First-principles data

When AcIr2Ge2 (space group P4/nmm) is calculated with r²SCAN, the volume is 19.5 Å³ per atom.
We ran r2SCAN+rVV10 on Hf3SnO8 (space group Immm) and found that its volume is 12.4 Å³ per atom.
We ran r²SCAN on VCu₂RbS₄ (space group Ama2) and found that its volume is 22.9 Å³ per atom. As measured, it has a volume of 22.71 Å³/atom (293 K, diffraction).
When Ag3BO3 (space group R32) is calculated with r²SCAN, the volume is 13.4 Å³ per atom. Experiment gives it a volume of 13.59 Å³/atom (diffraction).
We ran r²SCAN on Cr3B4 (space group Immm) and found that its volume is 8.2 Å³ per atom. Measurements on it find a volume of 8.20 Å³/atom (diffraction).
We ran r²SCAN on TiWTc2 (space group Fm-3m) and found that its volume is 14.9 Å³ per atom.
When In₆Cs₂Ge₃Te₁₄ (space group P3̄m1) is calculated with r²SCAN, the volume is 39.3 Å³ per atom. When it is measured, the volume is 37.08 Å³/atom (293 K, diffraction).
We ran r2SCAN+rVV10 on Al₂CaGe₂O₈ (space group P1̄) and found that its volume is 13.6 Å³ per atom.
We ran r2SCAN+rVV10 on ScBi₂Se₄Cl (space group C2/m) and found that its volume is 25.8 Å³ per atom.
When Sc2Te (space group Pnma) is calculated with r²SCAN, the volume is 23.7 Å³ per atom.
When Ba₂O₂F₂ (space group C2/m) is calculated with r²SCAN, the volume is 18.0 Å³ per atom.
We ran r2SCAN+rVV10 on AlInZnSe₄ (space group I4̄) and found that its volume is 25.5 Å³ per atom.
We ran r2SCAN+rVV10 on CdAlBiTe (space group R3m) and found that its volume is 33.0 Å³ per atom.
We ran r2SCAN+rVV10 on Cs2NaSbBr6 (space group Fm-3m) and found that its volume is 35.5 Å³ per atom.
We ran r²SCAN on ZnZr₂C (space group P6₃/mmc) and found that its volume is 17.1 Å³ per atom.
When HfH₂S (space group R3m) is calculated with r2SCAN+rVV10, the volume is 10.8 Å³ per atom.